B8 MnO / DFT (PBE) / V/N: 10.9 Å3/atom [observed: MnO (Fm-3m): volume = 10.96 Å³/atom (diffraction)]